MACE-MPA-0 (machine-learned potential) gives zirconium orthogermanate in I-4m2, No. 119 a V/N of 13.0 Å³ per atom. Measurements on ZrGeO4 (I41/a) find a volume of 10.41 Å³/atom (diffraction).
MACE-MPA-0 (machine-learned potential) gives PdNi3Ge4 in Pm, No. 6 a V/N of 14.4 Å³ per atom.